Computed values

When Ag2LaBa2 in C2/m, monoclinic is calculated with r²SCAN, the net magnetization is 0.00 μB/atom.
We ran r²SCAN+U on nickel tungstate in P312, trigonal and found that its computed E_g (direct) is 2.72 eV. In experiments on NiWO4 (P2/c), the smallest direct gap is 3.0 eV (nanostructure, UV-Vis-NIR absorbance).
We ran r²SCAN+rVV10 on CdNa2OF2 in I4/mmm, tetragonal and found that its ΔE_f is -2.37 eV/atom.
We ran HSE on NaCl-type barium sulfide and found that its computed E_g (direct) is 3.28 eV. As measured, it has a smallest direct gap of 3.94 eV (NaCl type, single crystal, 2 K, direct gap at X point).